Simulation summary

ordered Sr$_{0.5}$Ca$_{0.5}$SiN$_{2}$ (P2$_{1}$) by r²SCAN → cell volume per atom 12.6 Å^3/atom
BiNpPt (F-43m) by r²SCAN → cell volume per atom 26.3 Å^3/atom
MgNaO$_{4}$V (R-3) by r²SCAN → cell volume per atom 13.7 Å^3/atom
BLuNi$_{4}$Pb (F-43m) by r²SCAN → cell volume per atom 14.8 Å^3/atom
vanadium diphosphide (VP$_{2}$) (C2/m), no spin by r²SCAN → cell volume per atom 13.6 Å^3/atom
uranyl dichloride (UO$_{2}$Cl$_{2}$) (Pnma) by r2SCAN+rVV10 → cell volume per atom 20.7 Å^3/atom; vs expt.: volume 20.99 Å³/atom (diffraction)
PRuV (Pmmn) by GGA-PBEsol → cell volume per atom 12.8 Å^3/atom
LiZn2BO4 (Pmn21) by r²SCAN → cell volume per atom 9.5 Å^3/atom
Ba3CdTa2O9 (P-3m1) by r²SCAN → cell volume per atom 14.5 Å^3/atom
Be$_{2}$CaF$_{8}$Na$_{2}$ (C2/c) by r2SCAN0 → cell volume per atom 11.7 Å^3/atom
FeN$_{2}$Sr$_{2}$ (I4/mmm) by GGA-PBE → cell volume per atom 18.7 Å^3/atom
lithium iron arsenide (LiFeAs) (I-4m2) by r²SCAN → cell volume per atom 16.5 Å^3/atom; vs expt.: LiFeAs (P4/nmm): volume 14.94 Å³/atom (100 K, diffraction)
FeMnO$_{6}$Y$_{2}$ (P2$_{1}$/m) by r2SCAN+U → cell volume per atom 11.3 Å^3/atom
Ni$_{4}$Si$_{2}$Y (P4$_{2}$/mnm) by r²SCAN → cell volume per atom 13.2 Å^3/atom
Ga$_{2}$Na$_{2}$Se$_{3}$ (C2/m) by r²SCAN → cell volume per atom 24.2 Å^3/atom
KPtTe$_{2}$ (C2/m) by r2SCAN+rVV10 → cell volume per atom 29.8 Å^3/atom